ordered WSe1.75Te0.25 (P3m1), -4.5% biaxial strain in the (0001) plane, other dimensions held / PBE+D3(BJ) / calculated smallest direct gap 0.934 eV
TiNiGeSi (Pm) / TPSS (remark: doubtful: it includes the strain energy of another functional's geometry) / formation energy -0.42 eV per atom
CuPt-ordered GaAs0.5Sb0.5 / DFT (PBEsol) / lattice constant a 4.169 Å / lattice constant c 20.45 Å / density 5.440 g/cm³ / mean distance to the nearest neighbour 2.504 Å
Sn2WSiO8 (R3m) / DFT (r2SCAN) / hole mass (harmonic mean over directions) 3.270 m_e
ZnSnO3 (C2/m), +3% uniaxial strain along [001] / PW91 / volume 12.9 Å³ per atom
cubic sodium tetraselenoantimonate / DFT (PBE) (remark: without LO-TO splitting) / highest zone-center phonon frequency 240 cm⁻¹
CuSn2SbCl8 (P4mm) / SCAN / calculated band gap 0.45 eV
HfZrSiGeO8 (I-4m2), -3% uniaxial strain along [110] / PET-OMat-S (machine-learned potential) / volume 11.4 Å³ per atom
MnBi2S4, sheet, +1% biaxial strain in its plane / AM05 / electron affinity 4.60 eV
cubic strontium titanium trioxide, -4.5% biaxial strain in the (001) plane / DFT (PBE) (remark: without LO-TO splitting) / highest zone-center phonon frequency 632 cm⁻¹ [experimental value: unstrained SrTiO3 (cubic perovskite, Pm-3m): highest zone-centre phonon 546.1 cm⁻¹ (single crystal, 300 K, FTIR reflectivity)]
Li3Sb (trilithium antimonide) (P4/mmm) / DFT (PBEsol) (remark: without LO-TO splitting) / highest zone-center phonon frequency 369 cm⁻¹
Sn8SSe5Te2 (Pm) / rev-vdW-DF2 / formation energy -0.42 eV per atom
ordered WS1.5Se0.5 (Cm), -0.5% uniaxial strain along [010] / GFN1-xTB (tight binding) / energy relative to the unstrained cell 0.256 meV/atom / uniaxial stress, positive in tension -0.973 GPa
VNbN2 (P321), on the lattice of TaNbN2 / DFT (PBE) / density of states within about 0.4 eV of the Fermi level 0.303 states/eV per atom
β-Si3N4 (P63/m), -1% biaxial strain in the (10-10) plane / GFN1-xTB (tight binding) / calculated band gap 4.82 eV [experimental value: unstrained Si3N4 (amorphous): band gap 5.0 eV (stoichiometric)]
Cs2Pb2Cl3Br3 (P-4m2) / DFT (PBE) / lattice constant a 5.878 Å / lattice constant c 11.73 Å / density 4.204 g/cm³ / mean distance to the nearest neighbour 3.152 Å / shortest distance from Cl to its first shell of neighbours 2.843 Å / longest distance from Cl to its first shell of neighbours 2.939 Å